Simulation summary

## NiRhAl2 (Fm-3m)
DFT (PBEsol) results
formation energy: -0.8 eV/atom

## LiAl5Sb4Te2 (C2), (012) surface
r2SCAN+rVV10 results
surface energy: 0.7 J/m2

## Ge2 O7 Sm2 (P4$_1$2$_1$2)
r2SCAN meta-GGA results
volume: 14 Å³/atom

## Sr7LaIr4Ta4O24 (R3)
r2SCAN meta-GGA results
formation energy: -2.7 eV/atom

## Zr2Ti19Al39 (Pmmm), (101) surface
r2SCAN meta-GGA results
surface energy: 1.9 J/m2

## Ag4 Al4 Ge1 Te16 Zn7 (P-4)
HSEsol results
calculated band gap with spin-orbit coupling: 0.93 eV
density: 5.50 g/cm³
energy above competing phases: 36 meV/atom

## B8 Hf5 Tl2 (R-3m)
r2SCAN meta-GGA results
shear modulus: 105 GPa
Young's modulus: 260 GPa

## Bi2 S2 Se1 (Pnma)
r2SCAN+rVV10 results
bulk modulus: 30 GPa

## Al1 Ga2 Hf1 (I4/mmm)
r2SCAN meta-GGA results
shear modulus: 86 GPa
Young's modulus: 205 GPa

## Au2 Ca1 O2 (I4$_1$/amd)
HSE06 hybrid DFT results
calculated least direct gap: 1.80 eV
calculated band gap with spin-orbit coupling: 1.29 eV

## Ag1 Cd2 Ga1 S2 Se2 (Cm)
HSE06 with spin-orbit coupling results
excess of the least direct gap over the band gap by HSE06 with spin-orbit coupling: 0.00 eV
narrowing of HSE06's band gap by spin-orbit coupling: 0.03 eV

## Ni3 Pr7 (P6$_3$mc)
r2SCAN meta-GGA results
remark: 4f moments left out
magnetic moment: 0.0 μB/atom

## La2 O7 Si2 (P-1)
r2SCAN meta-GGA results
density: 4.80 g/cm³
cohesive energy: 6.80 eV/atom
experimental value: La2 O7 Si2 (type G (pseudo-orthorhombic, P21/n), P21/c): density = 4.71 g/cm³ (powder, X-ray density)

## Hg1 O6 Sb2(0001) slab (P-31m)
HSE06, as a correction to r2SCAN+rVV10 results
ionisation energy by HSE06: 8.18 eV
electron affinity by HSE06 at the most stable face: 6.01 eV

## Pb1 Pt8 (I4/mmm)
r2SCAN meta-GGA results
bulk modulus: 235 GPa

## alpha-ZnP$_2$O$_6$
HSE06 hybrid DFT results
calculated band gap: 7.0 eV

## ThTe (Fm-3m)
r2SCAN meta-GGA results
formation energy: -1.2 eV/atom

## Ag1 Na3 O2 (Ibam)
HSE06 hybrid DFT results
volume: 15 Å³/atom
experimental value: volume = 14.74 Å³/atom (diffraction)

## ZrPd2 (I4/mmm), (110) surface
r2SCAN meta-GGA results
work function: 4.1 eV

## Gd2 O2 Se2 V1(01-15) slab (R-3m)
r2SCAN meta-GGA results
ionization potential: 3.9 eV

## N3 Sr2 Ta1 (C2/c)
r2SCAN meta-GGA results
volume: 18 Å³/atom
experimental value: volume = 17.68 Å³/atom (diffraction)

## Au2 C16 Ca3 (P6/mmm)
r2SCAN meta-GGA results
formation energy: -0.1 eV/atom

## layered LiCoO2 (R-3m)
r2SCAN meta-GGA results
electronic permittivity by r2SCAN: 6.00

## In6 Ni4 Pt6 Sb3 Te1 Zr10 (P1), neutral In vacancy
r2SCAN meta-GGA results
change of the net moment by a vacancy: 0.81 μB

## Ir6 K1 Si6 Sr2 (Fmmm)
r2SCAN meta-GGA results
magnetic moment: 0.0 μB/atom

## Ac1 Bi7 O48 Sc7 Sr16 Ta1 (P-1)
HSE06 hybrid DFT results
density: 6.48 g/cm³

## Ba4 Cr1 Ge1 S8 (Pmc2$_1$)
HSE06 hybrid DFT results
calculated band gap: 2.0 eV

## Br1 Cl5 Sr3 (C2/m)
r2SCAN+rVV10 results
magnetic moment: 0.0 μB/atom

## In4AlSbAs4 (I-4), (100) surface
r2SCAN meta-GGA results
surface energy: 0.7 J/m2

## Cd4 F7 N1 O3 (C2/m)
G₀W₀@r2SCAN results
calculated band gap by G0W0: 4.32 eV

## B3 O8 Tc1 (P2$_1$)
r2SCAN+rVV10 results
density: 2.86 g/cm³
energy above competing phases: 48 meV/atom
cohesive energy: 6.12 eV/atom

## N2 Si1 Zn1 (Pmc2$_1$)
HSE06 hybrid DFT results
assured density-of-states mass of the electrons in HSE06: 0.34 mₑ
least vertical distance from the electrons' band to the next, near its edge, in HSE06, up to 5 eV: 1.98 eV